rutile WO2 (P42/mnm) / PBE+U / density of states within about 0.2 eV of the Fermi level 0.254 states/eV per atom
TaNbC₂ (#166), under an applied pressure of 1.5 GPa / AM05 / density of states within about 0.2 eV of the Fermi level 0.332 states/eV per atom / mean Fermi velocity 7.524 10⁵ m/s
SrTaNb₂O₆ (#38), +0.8% [001] uniaxial strain / LDA / density of states within about 0.2 eV of the Fermi level 0.311 states/eV per atom / energy relative to the unstrained cell 0.616 meV/atom / uniaxial stress, positive in tension 2.290 GPa
HfNb2CN2 (P3m1), +4.5% shear strain between [1-100] and [0001] / optB88-vdW / density of states within about 0.2 eV of the Fermi level 0.413 states/eV per atom
LaMnSi₂ (#63), ε_biax = +2% in the (010) plane / PBE / density of states within about 0.2 eV of the Fermi level 0.496 states/eV per atom / spin polarisation near the Fermi level -27.02 % / largest spin moment on one atom 1.828 μB [measured: unstrained LaMnSi2 (Cmcm): ordered moment 2.07 μB (for Mn, 2 K, neutron powder diffraction)]
auricupride (AuCu₃), +3% [001] uniaxial strain / r2SCAN / density of states within about 0.2 eV of the Fermi level 0.289 states/eV per atom / mean Fermi velocity 8.791 10⁵ m/s / energy relative to the unstrained cell 2.640 meV/atom / uniaxial stress, positive in tension 3.016 GPa
MnSTe (#187), keeping the ReSTe lattice / PBEsol / density of states within about 0.2 eV of the Fermi level 0.729 states/eV per atom / spin polarisation near the Fermi level 17.29 % / largest spin moment on one atom 2.118 μB
cubic MoC (Fm-3m) / PBEsol / density of states within about 0.2 eV of the Fermi level 0.618 states/eV per atom / mean Fermi velocity 6.020 10⁵ m/s
alpha-titanium, +4.5% [11-20] uniaxial strain / r2SCAN / density of states within about 0.2 eV of the Fermi level 1.004 states/eV per atom / mean Fermi velocity 3.030 10⁵ m/s
TaNb (#65), keeping the TaW lattice / LDA / density of states within about 0.2 eV of the Fermi level 1.262 states/eV per atom / mean Fermi velocity 5.892 10⁵ m/s
BaIn₄Si₃ (#123), +2.4% [100] uniaxial strain / revPBE / density of states within about 0.2 eV of the Fermi level 0.481 states/eV per atom / energy relative to the unstrained cell 0.616 meV/atom / uniaxial stress, positive in tension 0.227 GPa
FeSi-type chromium monosilicide / PBEsol / density of states within about 0.2 eV of the Fermi level 1.053 states/eV per atom
La₃Ag (#194), under an applied pressure of 3 GPa / AM05 / density of states within about 0.2 eV of the Fermi level 1.165 states/eV per atom
HgSiSb₂ (#160) / PBE+D3(BJ) / density of states within about 0.2 eV of the Fermi level 0.251 states/eV per atom / mean Fermi velocity 9.342 10⁵ m/s
WMoN₂ (#25) / PBEsol / density of states within about 0.2 eV of the Fermi level 0.514 states/eV per atom
VSnSe₂S₂ (#156), uniaxially strained by -4.5% along [1-100], zero transverse strain / LDA / density of states within about 0.2 eV of the Fermi level 0.356 states/eV per atom / spin polarisation near the Fermi level 50.89 % / largest spin moment on one atom 1.165 μB